DFT results

- alpha-quartz GeO2, -1.5% biaxial strain parallel to (0001): DD-RSH-CAM theoretical energy band gap 7.9 eV [experimental value: unstrained GeO2 (hexagonal, quartz type, P3121): band gap = 6.6 eV]
- Na2ThAs2 [P-3m1]: LC-ωPBE theoretical energy band gap 6.0 eV
- ScGa4AlAs6 [P3m1, no. 156]: r2SCAN+rVV10+SOC theoretical energy band gap 1.0 eV
- Au5Sn2 [P4/mmm, no. 123]: LDA theoretical energy band gap 0.0 eV
- AuTaO3 [R-3c, no. 167], at the lattice parameters of AgTaO3: r²SCAN theoretical energy band gap 1.1 eV
- Li2SnGeS4 [I-42m]: HSE06 theoretical energy band gap 2.3 eV
- Mo4GaGeC2 [P-6m2, no. 187]: HSE06 theoretical energy band gap 0.0 eV
- Pb2Fe2OS2F2 [I4/mmm, no. 139]: HISS (remark: doubtful) theoretical energy band gap 2.5 eV
- Ti6AuTe2 [P-62m, no. 189]: r²SCAN theoretical energy band gap 0.0 eV
- BaMgO2 [P4/mmm, no. 123]: LC-ωPBE theoretical energy band gap 6.5 eV
- Mg2SnTe3 [Immm, no. 71]: LDA theoretical energy band gap 0.0 eV
- ZrMoS4 [Pm]: rVV10 theoretical energy band gap 0.0 eV
- LiBaP [P-6m2, no. 187]: HSE06@PBE theoretical energy band gap 1.4 eV
- La2MgCd [P4/mmm, no. 123]: HSE06 theoretical energy band gap 0.0 eV
- TiMoCAs [P-6m2, no. 187], at the lattice parameters of TiNbCAs: rVV10 theoretical energy band gap 0.0 eV
- Zn2PtAg [P4/mmm, no. 123]: LAK theoretical energy band gap 0.0 eV
- Zr2NiIn [P4/mmm, no. 123]: PBEsol+SOC theoretical energy band gap 0.0 eV
- Zr8Sn3Ge [I4mm]: HSE06 theoretical energy band gap 0.0 eV
- 3R β-CuCNS, uniaxial [11-20] strain of +1%: PBEsol0 theoretical energy band gap 4.1 eV [experimental value: unstrained CuCNS (beta, hexagonal (rhombohedral), R3m): band gap = 3.6 eV (powder, UV-visible absorption)]
- Ti2Pd2Zn2InAl [P-4m2, no. 115]: HSE06 theoretical energy band gap 0.0 eV
- Ag4Zn2InGa [Cmmm, no. 65], uniaxial [001] strain of +1.5%: r²SCAN theoretical energy band gap 0.0 eV
- Ta4WN5 [P-6m2, no. 187]: OFR2 theoretical energy band gap 0.0 eV
- NaCd2InSe3S [Cm]: r²SCAN theoretical energy band gap 1.5 eV
- CaAuCuGe2 [I-4m2, no. 119]: optB88-vdW theoretical energy band gap 0.0 eV